First-principles data

1. Cu2Mn3O8 in C2/m: r2SCAN+U calculated bandgap 0.9 eV
2. ZnHf(BO3)2 in #148: HSE06 calculated bandgap 6.6 eV
3. TeSe4 in #9: r2SCAN+rVV10 calculated bandgap 0.8 eV; vs experiment: Te0.2Se0.8 (alloy, P3121): band gap 1.53 eV (film, transmittance and reflectance)
4. Pr2MoC2 in #136: r2SCAN (remark: 4f levels left out) calculated bandgap 0.0 eV
5. Cs2CaCl4 in I4/mmm: HSE06 calculated bandgap 6.4 eV
6. Tl3AsSe3 in R3m: HSE06 calculated bandgap 1.3 eV; vs experiment: band gap 1.3 eV
7. Ca4DyO(BO3)3 in #8: r2SCAN+rVV10 (remark: 4f levels left out) calculated bandgap 5.1 eV
8. AgIn5Te8 in #111: DD-r2SCANH with spin-orbit coupling calculated bandgap 1.0 eV; vs experiment: band gap 1.11 eV (optical)